{"compound": "ordered In0.375Ga0.25Al0.375As", "space_group": "No. 8", "system": "boron replacing aluminum (site 1 of 3), 1/9 substitution", "method": "DD-RSH-CAM", "computed widest gap near the Fermi level [eV]": 1.329, "computed gap between filled and empty levels [eV]": 1.329}
{"compound": "Rb5NaO2Te", "space_group": "No. 123", "system": "neutral rubidium vacancy (12-fold site), 36-site supercell", "method": "r²SCAN", "computed widest gap near the Fermi level [eV]": 0.822, "computed gap between filled and empty levels [eV]": 0.018}
{"compound": "SiC", "space_group": "P3m1", "system": "O substituting for C (site 1 of 5), 1 in 35", "method": "HSE", "computed widest gap near the Fermi level [eV]": 2.129, "observed": "undoped SiC (6H, P63mc): band gap 3.03 eV (300 K)"}
{"compound": "InGa2P3", "space_group": "P-4m2", "method": "HSE", "computed widest gap near the Fermi level [eV]": 2.026, "computed gap between filled and empty levels [eV]": 2.026}
{"compound": "Ga6NP2As3", "space_group": "No. 6", "system": "indium replacing gallium (site 6 of 6), 1/12 substitution", "method": "Hartree-Fock", "computed widest gap near the Fermi level [eV]": 5.476, "computed gap between filled and empty levels [eV]": 5.476}
{"compound": "CuHgF5", "space_group": "No. 12", "system": "zinc replacing copper, 1/4 substitution", "method": "r2SCAN+D3(BJ)", "remark": "doubtful: the moment doesn't fit the electron count, so bands are partly filled on this k-mesh", "computed widest gap near the Fermi level [eV]": 1.484, "computed gap between filled and empty levels [eV]": 0.000}
{"compound": "MgHg2S3", "space_group": "No. 36", "method": "GAM", "computed widest gap near the Fermi level [eV]": 1.005, "computed gap between filled and empty levels [eV]": 1.005}
{"compound": "Sn4PtS10", "space_group": "No. 164", "method": "LDA", "computed widest gap near the Fermi level [eV]": 0.709, "computed gap between filled and empty levels [eV]": 0.709}
{"compound": "N2H3I3", "space_group": "No. 11", "system": "neutral hydrogen vacancy (site 1 of 2), 32-site supercell", "method": "HSE06+D3", "computed widest gap near the Fermi level [eV]": 1.144, "computed gap between filled and empty levels [eV]": 1.144, "net spin moment of the cell [μB]": 1, "largest spin moment on one atom [μB]": 0.491}
{"compound": "Ca3SiO5", "space_group": "P63mc", "method": "HSE", "computed widest gap near the Fermi level [eV]": 4.455, "computed gap between filled and empty levels [eV]": 4.455}
{"compound": "tetragonal strontium molybdate", "method": "AM05", "computed widest gap near the Fermi level [eV]": 3.887, "computed gap between filled and empty levels [eV]": 3.887}
{"compound": "BaAl2Te4", "space_group": "P4/nbm", "system": "Cs substituting for Ba, 1 in 4", "method": "HSE", "computed widest gap near the Fermi level [eV]": 2.342, "computed gap between filled and empty levels [eV]": 0.000}
{"compound": "ScAl2N3", "space_group": "No. 187", "system": "mercury replacing aluminum (site 1 of 3), 1/12 substitution", "method": "r²SCAN", "computed widest gap near the Fermi level [eV]": 1.910, "computed gap between filled and empty levels [eV]": 0.335}
{"compound": "Lu2GeSiO7", "space_group": "No. 8", "system": "neutral oxygen vacancy (site 1 of 5), 33-site supercell", "method": "r²SCAN", "computed widest gap near the Fermi level [eV]": 4.281, "computed gap between filled and empty levels [eV]": 4.281}
{"compound": "ordered Si0.5Ge0.5", "space_group": "No. 115", "method": "HSE", "computed widest gap near the Fermi level [eV]": 0.986, "computed gap between filled and empty levels [eV]": 0.986, "observed": "Si0.5Ge0.5 (alloy, amorphous): optical gap 1.43 eV (film, hydrogenated a-Si,Ge:H, about 50 at.% Ge, magnetron sputtered, Tauc plot)"}
{"compound": "ordered Cd0.125Zn0.875S0.625Se0.375", "space_group": "No. 156", "method": "HSE", "computed widest gap near the Fermi level [eV]": 2.401, "computed gap between filled and empty levels [eV]": 2.401}
{"compound": "Mg3MoO6", "space_group": "No. 146", "system": "neutral molybdenum vacancy, 70-site supercell", "method": "HSE", "remark": "doubtful", "computed widest gap near the Fermi level [eV]": 1.941}
{"compound": "Ga3Al3P4As2", "space_group": "P-4m2", "system": "In substituting for Ga (next to 4 As), 1 in 12", "method": "HSE03", "computed widest gap near the Fermi level [eV]": 1.880, "computed gap between filled and empty levels [eV]": 1.880}
{"compound": "ordered Ag2S0.5Se0.5", "space_group": "No. 99", "system": "cobalt replacing silver, 1/16 substitution", "method": "HSE", "computed widest gap near the Fermi level [eV]": 1.242, "computed gap between filled and empty levels [eV]": 1.242, "net spin moment of the cell [μB]": 2, "largest spin moment on one atom [μB]": 1.955}
{"compound": "YClBr2", "space_group": "No. 12", "method": "RS-DDH", "computed widest gap near the Fermi level [eV]": 6.343, "computed gap between filled and empty levels [eV]": 6.343}
{"compound": "TiV3O8", "space_group": "Pm", "system": "neutral O vacancy (site 4 of 8), 24-atom cell", "method": "HSE", "computed widest gap near the Fermi level [eV]": 1.392, "computed gap between filled and empty levels [eV]": 0.613, "net spin moment of the cell [μB]": 8, "largest spin moment on one atom [μB]": 1.439}
{"compound": "KMnF3 (potassium manganese trifluoride)", "space_group": "No. 62", "method": "LC-ωPBE", "remark": "not the ground state", "computed widest gap near the Fermi level [eV]": 9.415, "computed gap between filled and empty levels [eV]": 9.415, "largest spin moment on one atom [μB]": 4.462, "observed": "ordered moment 4.8 μB (for Mn, give or take 0.2, at 10 K, by neutron diffraction, on a powder)"}
{"compound": "CuInHfSe4", "space_group": "No. 74", "system": "cadmium replacing copper, 1/4 substitution", "method": "LAK", "computed widest gap near the Fermi level [eV]": 0.495, "computed gap between filled and empty levels [eV]": 0.000}
{"compound": "Y3Sc5N8", "space_group": "No. 8", "system": "arsenic replacing nitrogen (site 4 of 8), 1/16 substitution", "method": "CAM-B3LYP", "computed widest gap near the Fermi level [eV]": 3.371, "computed gap between filled and empty levels [eV]": 3.371}
{"compound": "In6AlP7", "space_group": "No. 160", "method": "B3LYP", "computed widest gap near the Fermi level [eV]": 1.917, "computed gap between filled and empty levels [eV]": 1.917}
{"compound": "Ti5Pt5Ge3Si2", "space_group": "Imm2", "system": "neutral Pt vacancy (site 2 of 3), 30-atom cell", "method": "DSH", "computed widest gap near the Fermi level [eV]": 0.679, "computed gap between filled and empty levels [eV]": 0.679}
{"compound": "Mo2SSe3", "space_group": "Pmm2", "system": "neutral Mo vacancy (site 4 of 4), 48-atom cell", "method": "HSE", "computed widest gap near the Fermi level [eV]": 0.642, "computed gap between filled and empty levels [eV]": 0.642, "net spin moment of the cell [μB]": 4, "largest spin moment on one atom [μB]": 0.337}
{"compound": "Rb2Li2ThO4", "space_group": "No. 12", "system": "sulfur replacing oxygen (4-fold site), 1/16 substitution", "method": "HSE", "computed widest gap near the Fermi level [eV]": 4.829, "computed gap between filled and empty levels [eV]": 4.829}
{"compound": "BaSb2B2O7", "space_group": "No. 155", "system": "germanium replacing antimony, 1/8 substitution", "method": "DD-r2SCANH", "remark": "doubtful", "computed widest gap near the Fermi level [eV]": 3.087}
{"compound": "ordered Cs2S0.5Se0.5", "space_group": "No. 166", "method": "HSE", "computed widest gap near the Fermi level [eV]": 2.734, "computed gap between filled and empty levels [eV]": 2.734}
{"compound": "orthorhombic copper germanate", "system": "lead replacing germanium, 1/8 substitution", "method": "revPBE0", "remark": "not the ground state", "computed widest gap near the Fermi level [eV]": 3.013, "computed gap between filled and empty levels [eV]": 3.013, "net spin moment of the cell [μB]": 8, "largest spin moment on one atom [μB]": 0.781, "observed": "undoped CuGeO3 (Pmma): optical gap 3.5 eV (roughly, at an unstated temperature, from the absorption edge)"}
{"compound": "P (phosphorus)", "space_group": "No. 38", "method": "GW (G0W0@r2SCAN)", "computed widest gap near the Fermi level [eV]": 1.544, "computed gap between filled and empty levels [eV]": 1.544, "observed": "P (black phosphorus, Cmce): band gap 0.3 eV (bulk)"}